With B3LYP, we obtain for spinel Sn3N4 (space group Fd-3m) a volume of 13.5 Å³/atom.
With HSEsol, we obtain for HoAu<sub>2</sub> (space group I4/mmm) a lattice constant a of 3.659 Å and a lattice constant c of 8.888 Å. Experimentally, it has a = 3.677, c = 8.942 Å (diffraction).